According to TPSS, ordered Ba0.5Sr0.5TiO3 (space group Cm, monoclinic) (sheared by +4.5% between the [100] and [010] axes) has a calculated minimum direct energy gap of 2.618 eV. Measurements on Ba0.5Sr0.5TiO3 (alloy, Pm-3m) find a smallest direct gap of 3.96 eV (film, optical transmittance).
At the PET-MAD-S 1.6 (machine-learned potential) level, hafnium tungsten sulfide (HfWS5) (space group Pmn21, orthorhombic) (2.5 GPa) shows a volume of 25.3 Å^3/atom.
At the DFT-PBEsol level, yttrium scandium indium nitride (YSc2InN4) (space group Cccm, orthorhombic) shows a volume of 12.3 Å^3/atom.
At the DFT-PBEsol level, indium gold oxide (InAuO) (space group Cmme, orthorhombic) shows a crystal density of 9.198 g/cm³, a nearest-neighbor distance averaged over all atoms of 2.118 Å, an a of 6.196 Å, a length of lattice vector b of 8.470 Å, a unit-cell parameter c of 4.510 Å and a mean distance between the gold site and the 2 closest atoms of 2.012 Å.
At the PET-MAD-S 1.6 (machine-learned potential) level, lithium silver chloride (LiAgCl2) (space group R-3m, rhombohedral) shows a heat of formation of -1.36 eV per atom.
At the DFT-PBEsol level, hexagonal Mg2Ni (space group P6222) (-0.5% biaxial strain in the (11-20) plane) shows an electronic DOS in a window of about ±0.4 eV centered on the Fermi energy of 0.487 states/eV per atom, a strain energy Es of 0.389 meV atom⁻¹ and an average in-plane stress (tensile positive) of -0.740 GPa.
According to DFT-r2SCAN, a freestanding sheet of MoSTe (biaxial strain ε∥ = -1%) has a strain energy Es of 3.068 meV atom⁻¹ and a mean normal membrane stress (tension positive) of -1.415 N/m.
According to SevenNet-l3i5 (machine-learned potential), BaPbTi2O6 (space group Pmm2) has a volume of 13.3 Å^3/atom.
According to GLLB-SC, GaAl3P2As2 (space group Pm) (+0.8% uniaxial strain along [001]) (remark: doubtful) has a CBM effective mass of 0.31 m₀.
According to DFT-r2SCAN, bcc Cr (remark: doubtful) has a second-order elastic constant C44 of 98.59 GPa, a Poisson's ratio from the Hill-averaged bulk and shear moduli of 0.301, a longitudinal sound speed in the polycrystalline material of 7.726 km/s, a transverse sound velocity vt of the polycrystalline aggregate of 4.121 km/s and a θD from elastic constants of 612.5 K. Measurements on it find a C44 of 99 GPa (bcc, 298 K), a Poisson's ratio of 0.21 (isotropic), a longitudinal speed of sound of 6.65 km/s (isotropic), a transverse speed of sound of 4.03 km/s (isotropic) and a Debye temperature of 600 K (calorimetric).
According to PET-OMat-S (machine-learned potential), titanium tin sulfide (TiSn3S8) (space group R-3m, rhombohedral) has a Voigt–Reuss–Hill shear modulus of 25.42 GPa, a Young's modulus E in the Hill approximation of 62.23 GPa, a second-order elastic constant C11 of 75.54 GPa, a second-order elastic constant C12 of 21.02 GPa, a second-order elastic constant C13 of 16.53 GPa and a second-order elastic constant C33 of 79.07 GPa.
According to GFN1-xTB (tight binding), silver copper chloride (AgCuCl2) (space group P3m1, trigonal) has a bulk modulus of 48 GPa.
At the HSE06@PBE level, indium gallium sulfide (InGaS3) (space group R-3, rhombohedral) ([0001] axis strained by +1.5%, remaining dimensions unchanged) (remark: doubtful: the step to a band edge, which was taken from another method's bands, may not hold here) shows a calculated minimum direct energy gap of 1.122 eV. Measurements on unstrained InGaS3 (P61) find a band gap of 2.73 eV (imaging spectroscopic ellipsometry).
According to Stillinger-Weber (force field), ordered Cd0.2Zn0.8S0.8Te0.2 (space group R3m, rhombohedral) (ε_biax = -2% in the (0001) plane) has a volume of 22.2 Å^3/atom.
According to DFT (LDA), yttrium silver telluride (YAgTe2) (space group P-421m, tetragonal) has a volume of 27.5 Å^3/atom.
According to DFT-PBE, vanadium nitride (VN) (space group P63/mmc, hexagonal) (remark: without LO-TO splitting) has a highest-frequency Γ mode without LO–TO splitting of 695 cm-1.
According to GFN1-xTB (tight binding), ordered MoS0.75Se1.25 (space group Pm, monoclinic) (ε_[100] = +0.5%, uniaxial) (remark: doubtful: it relaxed to a cell whose proportions differ from the given one's by over 8%) has a hole effective mass mh* harmonically averaged over directions of 1.180 m₀, a strain energy Es of 0.187 meV atom⁻¹ and a tension-positive uniaxial stress of 0.613 GPa.
At the DFT-PBE level, Ir2ZnB2 (space group I4/mmm) (-3.6% biaxial strain in the (001) plane) shows a lattice strain Δd/d0 of the (001) planes of 5.111 %.
At the SevenNet-0+D3(BJ) (machine-learned potential) level, barium aluminum zirconium oxide (BaAl2ZrO6) (space group R32, rhombohedral) shows a softest optical mode frequency at q = 0 (negative if unstable) of -230.0 cm-1.
At the PET-OMat-S (machine-learned potential) level, ordered Ga0.5In0.5N (space group R3m, rhombohedral) shows a volume of 13.9 Å^3/atom.
According to DFT-r2SCAN, MoW2GeSi5 (space group Cm, monoclinic) (ε_biax = +3% in the (100) plane) has an electronic DOS in a window of about ±0.2 eV centered on the Fermi energy of 0.095 states/eV per atom, a strain energy Es of 39.09 meV atom⁻¹ and an average in-plane stress (tensile positive) of 14.40 GPa.
According to DFT-PBEsol, W2Mo (space group P-3m1) (+1.5% biaxial strain in the (0001) plane, other dimensions held) has a nearest-neighbor distance averaged over all atoms of 2.724 Å, a distance from molybdenum to the closest atom in its first coordination shell of 2.724 Å and a distance from Mo to its farthest first-shell neighbor of 2.760 Å.
According to PBE+D3(BJ), HfSSe (space group Pm) (-1.5% biaxial strain in the (001) plane, other dimensions held) has a strain energy Es of 5.451 meV atom⁻¹ and an average in-plane stress (tensile positive) of -2.515 GPa.
According to DFT-PBE, CdZnSSe (space group P3m1) (-2% biaxial strain in the (0001) plane) has a hole effective mass mh* harmonically averaged over directions of 0.324 m₀.
According to mBJ, MgO (space group P42/mnm) has a calculated energy band gap of 5.70 eV. When MgO (Fm-3m) is measured, the band gap is 7.77 eV.
At the DFT-PBEsol level, GaSb-I (remark: doubtful: differences from other cells or methods may come from unequal k-meshes, smearings or other settings) shows a Voigt–Reuss–Hill shear modulus of 30.99 GPa and a Young's modulus E in the Hill approximation of 77.42 GPa. Experiment gives GaSb (F-43m) a shear modulus of 35.4 GPa (zincblende, isotropic polycrystal average) and a Young's modulus of 85 GPa (polycrystal, 298 K).
According to PET-OMat-S (machine-learned potential), niobium tungsten chromium nitride (NbWCr2N2) (space group P4mm, tetragonal) has a bulk modulus of 302 GPa.
At the PET-OMat-S (machine-learned potential) level, ordered Hf0.4Zr0.2Ti0.4O2 (space group R3m, rhombohedral) shows a softest optical mode frequency at q = 0 (negative if unstable) of -139.9 cm-1.
At the SCAN level, VB2 (space group P6/mmm) (on the lattice of NbB2) shows an electronic DOS in a window of about ±0.2 eV centered on the Fermi energy of 0.520 states/eV per atom and a mean Fermi velocity ⟨vF⟩ of 4.011 10⁵ m/s.
According to rSCAN, Sc6BiSb (space group P-6m2) (remark: doubtful: it includes the strain energy of another functional's geometry) has a heat of formation of -0.47 eV per atom.
According to DFT-PBE, Ge5Si9 (space group R3m, rhombohedral) has a volume of 21.5 Å^3/atom.
According to PBE+U, FeNaGeO4 (space group P213, cubic) has an a of 7.790 Å.